Computed values

A (1 0 1) slab of magnesium yttrium sulfide MgY8S4 (I4/m) (film 3.7 angstroms in thickness) was studied in DFT-r2SCAN, where its density of states within about 0.2 eV of the Fermi level equals 1.268 states/eV per atom. Within r²SCAN+SOC, a (1 0 1) slab of Ca-Sc-Pd compound Ca2ScPd3 (P4/mmm) (film 9.6 angstroms in thickness) is found to have a density of states within about 0.2 eV of the Fermi level of 0.574 states/eV per atom. Within DFT (LDA), a two-dimensional crystal of vanadium tin selenide VSn2Se6 (R-3) (layer count 1) (remark: not the ground state; doubtful) is found to have a density of states within about 0.2 eV of the Fermi level of 0.503 states/eV per atom. A (10-10) slab of palladium telluride Pd2Te3 (P-3m1) (film 14.2 angstroms in thickness) was studied in DFT-PBEsol, where its density of states within about 0.2 eV of the Fermi level equals 0.425 states/eV per atom. Within DFT-r2SCAN, the (11-20) surface of Ir2Co5 (R-3m) (5.2 Å film) is found to have a density of states within about 0.2 eV of the Fermi level of 0.842 states/eV per atom, a spin polarisation near the Fermi level of -55.43 % and a largest spin moment on one atom of 2.065 μB. Within optB86b-vdW, AsPd2Te (P-6m2) is found to have a density of states within about 0.2 eV of the Fermi level of 0.532 states/eV per atom. A (1 0 0) slab of U-Pt-In compound U2Pt2In (P42/mnm) (film 11.1 angstroms in thickness) was studied in DFT-PBEsol, where its density of states within about 0.2 eV of the Fermi level equals 2.240 states/eV per atom, its spin polarisation near the Fermi level equals 53.36 % and its largest spin moment on one atom equals 2.169 μB. A (0 0 1) slab of magnesium ruthenium oxide MgRuO4 (P2/c) (film 10.1 angstroms in thickness) was studied in DFT-r2SCAN, where its density of states within about 0.2 eV of the Fermi level equals 0.598 states/eV per atom. Within optPBE-vdW, a two-dimensional crystal of SSe3SnTa (Pm) (4 monolayers) is found to have a density of states within about 0.2 eV of the Fermi level of 0.386 states/eV per atom. A (1 0 0) slab of Y-Au-Ga compound YAu2Ga2 (I4/mmm) (film 4.0 angstroms in thickness) was studied in r²SCAN+SOC, where its density of states within about 0.2 eV of the Fermi level equals 0.579 states/eV per atom. Within DFT-HSE06, the Mg-Ir-Pd-In compound Mg3Ir2PdIn3 (P-62m) is found to have a density of states within about 0.2 eV of the Fermi level of 0.303 states/eV per atom. ThCr2Si2-type Co2RbSe2 (I4/mmm) was studied in DFT-HSE06, where its density of states within about 0.2 eV of the Fermi level equals 0.135 states/eV per atom, its spin polarisation near the Fermi level equals -100 % and its largest spin moment on one atom equals 2.333 μB. As measured, it has an ordered moment of 0.59 μB (single crystal, for Co, SQUID-VSM magnetisation).